Ge2H2Cl4 in P21/c by HSE06+D3 → m_e* 2.23 mₑ
LuScH2ClI3 in P3m1 by r2SCAN+D3(BJ) → E_form -1.52 eV atom⁻¹
BaSmFe2O5 in P4/mmm, tetragonal by SevenNet-0 (machine-learned potential) → Hill shear modulus 43.30 GPa, aggregate Young's modulus Y (VRH) 115.2 GPa, elastic tensor component C11 192.3 GPa, elastic tensor component C12 138.1 GPa, elastic tensor component C13 62.74 GPa, elastic tensor component C33 146.2 GPa
Co7Ag in Fm-3m, cubic, on the lattice of Rh7Ag by LDA (VWN) → total magnetic moment per atom 1.55 μB/atom
InSb (indium antimonide), -1.6% biaxial strain in the (110) plane by PBEsol → strain energy 5.341 meV/atom, avg. in-plane stress (+ = tension) -1.365 GPa
Ru2PtNiAl4 in P4mm, tetragonal, on the lattice of Ru2CoNiAl4 by HISS+SOC → DOS within ~0.2 eV of E_F 0.218 states/eV per atom
Sc2InTe in R3m, rhombohedral by optB88-vdW → E_form -0.65 eV atom⁻¹
CoPt2Cu2 in P-3m1, trigonal, +2.4% uniaxial strain along [0001] by PBEsol (remark: doubtful) → MAE (positive for easy axis) 0.000 meV/atom, MCA energy density (+ easy axis, − easy plane) -0.001 MJ/m³
HfGeSi4N8 in Pm by PBEsol → m_e* 0.71 mₑ
cubic barium zirconate by PBEsol → Hill-averaged Poisson ratio 0.250, speed of sound (longitudinal, polycrystalline) 6.837 km s⁻¹, transverse sound velocity v_t of the polycrystalline aggregate 3.949 km s⁻¹, Θ_D (elastic) 533.9 K [measured: Poisson's ratio = 0.31, Debye temperature = 544 K (from elastic constants, ultrasonic pulse echo)]
Co3Zn in R-3m by PET-OMat-S (machine-learned potential) → E_form 0.03 eV atom⁻¹
thortveitite-type indium germanate by LDA → volume 12.6 Å^3/atom [measured: volume = 12.73 Å³/atom (300 K, diffraction)]